Simulation summary

[HSE] Cl1 H1 Sr1 (space group #129): atomic volume = 20 Å³/atom [experiment: volume 19.55 Å³/atom (diffraction)]
[a thermal average over PBEsol's bands (fitted to HSE06's, with spin-orbit coupling)] Au2 S1 (space group #57), carriers: holes: HSE06 hole conductivity mass m*_cond = 0.426 mₑ
[r²SCAN+rVV10] Mg1 Pt1 Sn1 (space group #216): net magnetic moment μ = 0.0 μ_B/atom
[GGA-PBEsol] Al3 B4 V1 (space group #166): thermal pressure coefficient at 300 K (PBEsol) = 5.28 MPa/K
[r²SCAN] B1 Na2 O3 Tl1 (space group #59): highest hole effective mass in any crystal direction = 2.85 mₑ, separation ΔE between the top valence band and the next lower band at the hole band edge = 0.00 eV, minimum energy separation to the next conduction band for states near the CBM = 0.00 eV, smallest energy separation to the next band among states near the valence band maximum = 0.00 eV
[r²SCAN] Na1 O3 Ta1 (space group #161): ε(0) = 86 [experiment: Na1 O3 Ta1 (Pnma): static permittivity 113.8 (polycrystal, microwave measurement at 3.52 GHz)]
[HSE] As1 Ge2 S2 (space group #12): calculated smallest direct band-gap energy Eg,dir = 1.52 eV
[r²SCAN] Au1 Ir1 Th1 (space group #139): ρ_calc = 16.11 g/cm³, atomisation energy per atom = 6.39 eV per atom, DOS at the Fermi level = 0.298 per eV per atom
[HSE] CsBiTe4 (space group P4/nbm): calculated band gap = 0.1 eV
[GGA-PBE] C14 CaMg2: atomic volume = 28 Å³/atom [experiment: volume 28.62 Å³/atom (diffraction)]
[r²SCAN+rVV10] Cu1 Er3 S7 Si1 (space group #173): hydrostatic piezoelectric strain constant = 7.3 pC/N, algebraically smallest principal piezoelectric strain constant under a polar-axis field = -12.2 pC/N, maximum shear piezoelectric coefficient = 35.1 pC/N, maximum thickness-shear electromechanical coupling coefficient k² = 17.0 %
[r²SCAN] BiI2Cl (space group Imm2): net magnetic moment μ = 0.0 μ_B/atom
[GGA-PBE] AlSi3As (space group Cc): calculated smallest direct band-gap energy Eg,dir = 1.14 eV
[GGA-PBEsol] Al2 Cu2 Zn1 (space group #164): E_form = -0.2 eV per atom
[r²SCAN+rVV10] As3 Cl2 Li1 O4 (space group #7): atomic volume = 16 Å³/atom
[PBEsol, at 300 K with vibrations] rock-salt ScN (space group Fm-3m): vibrationally corrected PBEsol equilibrium volume at 300 K = 11.26 Å³/atom [experiment: volume 11.39 Å³/atom (diffraction)]
[r²SCAN] Ba1 P1 Pd8 (space group #225): E_form = -0.3 eV per atom
[DD-r²SCANH with spin-orbit coupling] Cs2 Cu1 K1 O2 (space group #136): calculated band gap = 3.8 eV
[HSE] Rb2KTlF6 (space group Fm-3m): calculated smallest direct band-gap energy Eg,dir = 6.02 eV
[r²SCAN+D4] Bi2 Cl3 O3 Y1 (space group #11): E_form = -2.2 eV per atom
[GGA-PBEsol] Lu1 Si1 (space group #63): phonon-limited (1/ρ)(dρ/dT) at T = 300 K = 0.38 % per K
[r²SCAN+rVV10] H3 Pd1 Rb2 (space group #71): lowest principal plasma energy = 1.29 eV, solar absorptance αs (flat surface) = 67 %, plasmonic FOM (−Re ε/Im ε) at 1064 nm = 1.32, optical reflectivity at a wavelength of 1064 nm = 35 %, visible light transmission (VLT) at 10 nm film thickness = 88 %, 1064 nm reflectivity contrast between light polarizations = 79 points
[r²SCAN] As1 Cs1 Hg1 (space group #63): ρ_calc = 5.68 g/cm³, E_hull (compound itself excluded from the hull) = 11 meV atom⁻¹, atomisation energy per atom = 1.78 eV per atom
[HSE] thortveitite-type Mg2As2O7: net magnetic moment μ = 0.0 μ_B/atom
[r²SCAN] Cs1 Cu1 S1 (space group #63): clamped-ion permittivity ε∞ computed with the r2SCAN functional = 4.02
[r²SCAN+rVV10] Ag1 Rb2 Se4 V1 (space group #70) (remark: without LO-TO splitting): highest Γ-point phonon frequency = 370 cm-1
[r²SCAN+rVV10] H1 In1 S1 Se1 (space group #36): atomic volume = 21 Å³/atom
[r²SCAN] B1 F1 O1 (space group #31): E_hull (compound itself excluded from the hull) = 37 meV atom⁻¹
[r²SCAN] K2 O8 Th1 V2 (space group #166): ρ_calc = 4.62 g/cm³, atomisation energy per atom = 5.96 eV per atom
[r²SCAN+D4] Br1 Cl1 Si1 (space group #11): net magnetic moment μ = 0.0 μ_B/atom
[r²SCAN+rVV10] Hg1 I4 Pb1 (space group #1): ρ_calc = 6.12 g/cm³, atomisation energy per atom = 2.12 eV per atom
[r²SCAN] ReO3-type MoO3 (space group #221), gap: HSE06, wavelength: 589, thickness: 500: calculated Kane parameter Ep for the transition across the lowest direct bandgap = 1.84 eV